DFT results

We ran PBE+D2 on Mo₂S₂SeTe (P3m1, trigonal) and found that its volume is 20.4 Å³/atom. We ran PET-OMAD-S (machine-learned potential) on GaAlIn₂P₄ (P3m1, trigonal) and found that its volume is 22.8 Å³/atom. We ran GFN1-xTB (tight binding) on Cu₂ClBr (R3̄m, rhombohedral) and found that its volume is 18.2 Å³/atom. When YScAl4N6 (Cm) (-0.75% biaxial strain in the (001) plane) is calculated with r²SCAN, the volume is 10.1 Å³/atom. We ran LDA on Ga₄InN₅ (R3m, rhombohedral) (+3% isotropic strain within the (0001) plane) and found that its volume is 12.4 Å³/atom. When Hg₂SSe (R3̄m, rhombohedral) is calculated with LDA, the volume is 21.0 Å³/atom. When rutile-type silicon(IV) oxide is calculated with SevenNet-0 (machine-learned potential), the volume is 8.0 Å³/atom. Experimentally, it has a volume of 7.75 Å³/atom (diffraction). When Ni₄Pt₃Fe₅ (Pm, monoclinic) (-1.2% isotropic strain within the (001) plane) is calculated with EAM (force field), the volume is 11.5 Å³/atom. When FeErLu₂ (Pnma, orthorhombic) is calculated with PBE, the volume is 23.8 Å³/atom. When NaAlHf2O6 (P4/mmm) is calculated with r²SCAN, the volume is 12.9 Å³/atom. We ran RPBE on MgSiN2 (P3m1) (+1% biaxial strain in the (0001) plane) and found that its volume is 11.5 Å³/atom. We ran PBEsol on Al₄Ga₃NAs₆ (R3m, rhombohedral) and found that its volume is 21.0 Å³/atom. We ran MEAM (force field) on FeCo (Cmmm, orthorhombic) and found that its volume is 11.4 Å³/atom. Experiment gives FeCo (Pm-3m) a volume of 11.66 Å³/atom (diffraction). When Ga5AlN6 (P3m1) is calculated with GFN1-xTB (tight binding), the volume is 12.9 Å³/atom. When TiO2(B) (C2/m) is calculated with MACE-MPA-0 (machine-learned potential), the volume is 12.3 Å³/atom. Experimentally, TiO2 (P42/mnm) has a volume of 10.40 Å³/atom (diffraction). We ran LDA on rubidium iron molybdate (P3̄m1, trigonal) (+1.5% [11̄00] uniaxial strain) and found that its volume is 15.5 Å³/atom.